PBEsol predicts that LaSc2S4I in P4/mmm has a reciprocal of the direction-averaged inverse hole effective mass of 0.610 m_e, a VRH shear modulus G of 14.54 GPa, a Hill Young's modulus EH of 40.03 GPa, a C11 of 88.95 GPa and a C12 of 56.06 GPa. PBEsol gives delta1-molybdenum mononitride a V/N of 9.9 Å3/atom. Experimentally, MoN (P63mc) has a volume of 10.01 Å³/atom (diffraction). LDA predicts that Si5C3 in P-43m has a formation energy of 0.18 eV atom⁻¹. PBEsol predicts that SnSi2O6 in C222 has a V/N of 16.3 Å3/atom.